Computed values

Task: estimate the r2SCAN+D3(BJ) result for Rb$_4$SeTe in #166.
Answer: cell volume per atom 46.5 A^3/atom

Q: What does HSE06 give for AlAsPSb in #115?
A: The calculated bandgap is 0.00 eV.

Task: estimate the PBEsol result for BiLaLuSb in #8.
Answer: cell volume per atom 31.0 A^3/atom

Q: What does PBEsol give for Al$_2$CuNiPt$_2$ in #160 ([1-100], [11-20] shear strain component = +4.5%) (remark: without LO-TO splitting)?
A: The highest Γ-point phonon frequency is 330 cm-1.

Q: What does r²SCAN give for beta-molybdenum monoboride in #63 (biaxially strained by +3.6% in the (100) plane)?
A: The density of states within about 0.2 eV of the Fermi energy is 0.462 states/eV per atom, the Fermi-surface average of v$_F$ is 5.840 10⁵ m/s, the strain energy E$_s$ is 49.58 meV per atom and the average in-plane stress (σ$_{xx}$ + σ$_{yy}$)/2 (tensile > 0) is 20.35 GPa.

Experimentally, ZnS0.2Se0.8 (P63mc) has a band gap of 2.84 eV (nanostructure, UV-vis absorption edge).
Q: What does GW (G0W0@PBEsol) give for Zn5SSe4 in R3m (+2.4% biaxial strain in the (11-20) plane)?
A: The calculated direct gap E$_g$,dir is 2.132 eV.

Task: estimate the HSE06 result for AgCuGeTe$_4$Zn in #82 (biaxially strained by +0.75% in the (001) plane) (remark: doubtful).
Answer: calculated direct gap E$_g$,dir 0.406 eV

Q: What does LDA give for CaMn$_2$P$_2$ in #164?
A: The cell volume per atom is 15.7 A^3/atom.

Task: estimate the PBEsol result for ClHgIn in #216.
Answer: elastic stiffness c11 30.36 GPa, elastic stiffness c12 20.60 GPa and elastic stiffness c44 -0.94 GPa

Q: What does PBEsol give for Eu$_2$O$_2$Se in #164?
A: The density of states within about 0.2 eV of the Fermi energy is 1.934 states/eV per atom, the electron spin polarization in an energy window around E$_F$ is 98.61 % and the highest spin magnetic moment among all atomic sites is 6.136 μB.

Task: estimate the PBEsol result for HfSi4C5 in Cm (remark: without LO-TO splitting).
Answer: highest Γ-point phonon frequency 1047 cm-1

Task: estimate the PBEsol result for MgPdPtSi in #216.
Answer: bulk modulus B$_0$ 164 GPa